Simulation summary

DFT-PBEsol predicts that tetragonal V-Ru-Mn compound VRuMn<sub>2</sub> [P4/mmm] (remark: not the ground state) has a V/N of 12.1 Å³ per atom.

rev-vdW-DF2 gives monoclinic HfSSe<sub>2</sub>TaTe [C2/m] (+0.8% biaxial strain in the (010) plane) a V/N of 24.5 Å³ per atom.

DFT (r2SCAN) predicts that monoclinic barium palladium antimonide BaPd<sub>2</sub>Sb<sub>2</sub> [C2/m] (at 3 GPa) has a V/N of 23.9 Å³ per atom.

r2SCAN+D3(BJ) gives triclinic C<sub>6</sub>H<sub>18</sub>N<sub>8</sub>O<sub>6</sub>S<sub>2</sub> [P-1] (-1.2% biaxial strain in the (001) plane) (remark: doubtful: the cell isn't fully relaxed) a V/N of 8.8 Å³ per atom. When unstrained C6H18N8O6S2 (P-1) is measured, the volume is 9.19 Å³/atom (100 K, diffraction).

DFT (r2SCAN) gives PtCoPb2O6 [R-3] a V/N of 12.2 Å³ per atom.

DFT-PBEsol gives cubic Al<sub>3</sub>Co<sub>4</sub>GaHg<sub>4</sub>Rh<sub>4</sub> [P-43m] (at 1.5 GPa) a V/N of 14.1 Å³ per atom.

DFT-PBEsol gives orthorhombic barium cobalt zinc nitride Ba<sub>2</sub>CoZnN<sub>2</sub> [Pmmm] a V/N of 18.9 Å³ per atom.

MACE-MPA-0 (machine-learned potential) gives trigonal cadmium sulfide CdS [P3m1] a V/N of 26.3 Å³ per atom. Experiment gives CdS (F-43m) a volume of 24.81 Å³/atom (diffraction).

DFT-PBEsol gives Ag3TlGa2S6 [I-4] a V/N of 22.2 Å³ per atom.

DFT (r2SCAN) gives tetragonal iridium aluminum oxide IrAlO<sub>4</sub> [I4<sub>1</sub>md] (at 10 GPa) a V/N of 9.5 Å³ per atom.

rev-vdW-DF2 predicts that ZrTi3Se6Te2 [P3m1] has a V/N of 23.7 Å³ per atom.

r2SCAN+SOC predicts that hexagonal zirconium sulfide Zr<sub>2</sub>S [P6<sub>3</sub>/mmc] (at 7.5 GPa) has a V/N of 19.4 Å³ per atom.